zinc-blende HgSe in F-43m, +2.4% biaxial strain in the (111) plane; PBEsol+D3(BJ)-ATM (remark: without LO-TO splitting); highest Γ-point phonon frequency 126 cm⁻¹ [experiment: unstrained HgSe (F-43m): highest zone-centre phonon = 132 cm⁻¹ (far-infrared reflectivity)]
gold scandium gallium oxide (Au₂ScGaO₄) in P-3m1, No. 164; GGA-PBE; elastic stiffness coefficient c44 25.19 GPa; VRH Poisson's ratio 0.349; polycrystalline longitudinal sound velocity 4.776 km/s; aggregate shear-wave velocity V_S 2.301 km/s; Debye temperature from elastic wave velocities 324.9 K
Re2MoO9 in P-3m1; SCAN; calculated band gap 0.00 eV
ordered PbZr₀.₅Ti₀.₅O₃ in P4mm, No. 99; GGA-PBE; calculated minimum direct band gap 2.434 eV
indium aluminum sulfide (InAlS₃) in R3c, No. 161, +1% biaxial strain in the (0001) plane; GGA-PBEsol; atomic volume 19.5 Å³/atom
ordered Ga₁.₅Al₀.₅O₃ in R32, No. 155, on the lattice of In3AlO6; GGA-PBEsol (remark: doubtful); harmonic mean of the directional hole effective masses 1.665 m0
ordered SnS₀.₇₅Se₁.₂₅ in P3m1, No. 156, on the lattice of Mo4S3Se5; r²SCAN+rVV10; calculated band gap 0.00 eV
platinum palladium nickel silicide (PtPd₃Ni₂Si₃) in Amm2, No. 38; PET-OMat-S (machine-learned potential); atomic volume 13.4 Å³/atom
ordered Cd₀.₅Zn₀.₅Se in P3m1, No. 156; GGA-PBE; calculated band gap 0.62 eV [experiment: Cd0.5Zn0.5Se (alloy, F-43m): band gap = 2.1 eV (experimental value quoted from Adachi's 2009 compilation)]
delta-HfN; r²SCAN; density of states within about 0.2 eV of the Fermi energy 0.299 states/eV per atom; avg. Fermi velocity v_F 11.10 10⁵ m/s
ordered W₀.₇₅Mo₀.₂₅S₁.₇₅Te₀.₂₅, ultrathin sheet, -1.2% biaxial strain in its plane; GGA-PBE; calculated minimum direct band gap 1.708 eV
lithium copper aluminum oxide (LiCu₃Al₄O₈) in C2, No. 5, -1.5% biaxial strain in the (010) plane, other dimensions held; GGA-PBEsol; E_strain 5.078 meV atom⁻¹; avg. in-plane stress (+ = tension) -4.490 GPa
ZnSnO3 in R32; LDA; lowest Γ-point phonon frequency excluding acoustic modes (imaginary reported as negative) 121.5 cm⁻¹
Ru3RhCo2Al6 in Cm, -3.6% biaxial strain in the (001) plane; TPSS (remark: doubtful); density of states within about 0.4 eV of the Fermi energy 0.414 states/eV per atom
Cu₃TeS₃Cl in R3m, No. 160, -1.6% biaxial strain in the (0001) plane; SevenNet-0 (machine-learned potential); E_strain 1.857 meV atom⁻¹; avg. in-plane stress (+ = tension) -0.879 GPa
ordered Nb₀.₅Ta₀.₅C in P4/mmm, No. 123; GGA-PBE; elastic stiffness coefficient c13 104.4 GPa; elastic stiffness coefficient c33 746.2 GPa; elastic stiffness coefficient c44 185.6 GPa
ordered Sn₀.₂₅Si₀.₇₅C in R3m, No. 160; SevenNet-0 (machine-learned potential); elastic stiffness coefficient c44 2.69 GPa; VRH Poisson's ratio 0.329
Mo4SSe7 in P3m1, -1.5% biaxial strain in the (0001) plane; PBE+D3(BJ); harmonic mean of the directional hole effective masses 1.313 m0; E_strain 6.676 meV atom⁻¹; avg. in-plane stress (+ = tension) -3.616 GPa
gallium scandium aluminum oxide (Ga₂ScAlO₆) in P1, No. 1; GGA-PBEsol (remark: doubtful); harmonic mean of the directional hole effective masses 3.290 m0
cesium cobalt zinc chloride (Cs₆CoZnCl₁₀) in I-42m, No. 121, at 1.5 GPa; GGA-PBEsol; atomic volume 30.4 Å³/atom
cubic BaNbO₃; GGA-PBEsol (remark: doubtful: two programs disagree under PBEsol); incompressibility 187 GPa
Sr3CrO5 in I4/mcm; PBE+U; calculated gap between occupied and unoccupied bands at the sampled k-points (may overestimate the band gap, reported as 0 below 0.1 eV) 1.56 eV
ordered ZnS₀.₆Se₀.₄ in I-4m2, No. 119; r²SCAN; volumetric mass density 4.646 g/cm3; average nearest-neighbor distance 2.372 Å; lattice parameter a 3.889 Å; c 27.46 Å; avg. NN distance at the Zn site (4 neighbors) 2.381 Å
lead tin mercury sulfide (PbSnHgS₃) in I4mm, No. 107; GGA-PBEsol; density of states within about 0.2 eV of the Fermi energy 0.139 states/eV per atom